DFT results

compound & space group & system & theory & remark & result & measured \\
\hline
SnPbZr2O6 & Pmm2 & +0.75% uniaxial strain along [010] & PBE & - & calculated E$_g$ 1.66 eV & - \\
MoRu4 & P-6m2 & -2% biaxial strain in the (0001) plane & PBEsol & - & volume 13.3 Å3/atom & - \\
PbSi$_3$ & P$\bar{4}$m2 & on the lattice of SnSi3 & PBEsol & - & mean NN distance 2.421 Å; mean bond length between the Pb site and its 4 nearest neighbours 2.585 Å & - \\
alpha-GeTe & R3m & +2% biaxial strain in the (0001) plane & PBE & without LO-TO splitting & highest phonon wavenumber at q = 0 (without LO–TO splitting) 131 1/cm & unstrained GeTe (rhombohedral ferroelectric, R3m): highest zone-centre phonon = 127 cm⁻¹ (Raman scattering) \\
CdSnGe$_2$O$_4$ & I4mm & on the lattice of MgSnGe2O4 & LDA & doubtful: the gap is so narrow that the bands may be crossed or inverted & calculated direct band gap 0.839 eV & - \\
Ag2HN & R3m & - & PBE & without LO-TO splitting & highest phonon wavenumber at q = 0 (without LO–TO splitting) 3122 1/cm & - \\
WGeSi & I4mm & +2% biaxial strain in the (001) plane, other dimensions held & PBE & - & density of electronic states g(E) within roughly 0.2 eV on either side of the Fermi level 0.174 states/eV per atom; mean carrier speed at the Fermi energy 4.529 10⁵ m/s; strain energy E$_s$ 16.51 meV per atom; avg. in-plane stress (+ = tension) 8.765 GPa & - \\
GaB2N2P & P3m1 & on the lattice of AlB2N2P & PBEsol & - & second-order elastic constant C$_{13}$ 106.4 GPa; second-order elastic constant C$_{33}$ 578.1 GPa; second-order elastic constant C$_{44}$ 135.0 GPa; Hill-averaged Poisson ratio 0.259; v$_L$ (polycrystal) 9.693 km/s; transverse sound velocity v$_t$ of the polycrystalline aggregate 5.529 km/s & - \\
ordered Ga$_{0.2}$Al$_{0.8}$As & R3m & +2.4% uniaxial strain along [0001] & PBEsol & - & cell parameter a 3.997 Å; c 50.33 Å; mass per unit volume 3.951 g/cc; mean NN distance 2.464 Å; shortest center-to-vertex distance in the As coordination polyhedron 2.462 Å; maximum first-shell As–neighbour separation r$_{max}$ 2.495 Å & - \\
trigonal Se & P3221 & -2.25% uniaxial strain along [11-20] & r2SCAN+rVV10 & doubtful: it relaxed to a cell whose proportions differ from the given one's by over 8% & volume 26.6 Å3/atom & unstrained Se (P3221): volume = 27.10 Å³/atom (diffraction) \\
Pt$_2$PdTiSi$_4$ & Pm & - & WC & doubtful: it includes the strain energy of another functional's geometry & enthalpy of formation -0.61 eV/atom & - \\
Sn$_2$GePb$_2$ & Imm2 & - & PET-OMAD-S (machine-learned potential) & - & enthalpy of formation 0.17 eV/atom & - \\
NbW & Cmmm & -0.75% uniaxial strain along [010] & PET-OMat-S (machine-learned potential) & - & strain energy E$_s$ 0.512 meV per atom; longitudinal stress in uniaxial tension (+) or compression (−) -1.246 GPa & - \\
YZn$_5$ & P6/mmm & - & LDA & - & enthalpy of formation -0.34 eV/atom & - \\
layered hexagonal AlN & - & +1.5% biaxial strain in the (10-10) plane, other dimensions held & PBE & - & softest optical mode frequency at q = 0 (negative if unstable) 95.56 1/cm; mean electronic dielectric constant ε$_∞$ 4.757; isotropically averaged refractive index n(λ → ∞) 2.181 & unstrained AlN (P63mc): electronic permittivity = 4.6, refractive index = 2.043 (extrapolated to infinite wavelength) \\
HfTaSnS$_6$ & P3m1 & at 2 GPa & PBE & - & density of electronic states g(E) within roughly 0.2 eV on either side of the Fermi level 0.252 states/eV per atom & - \\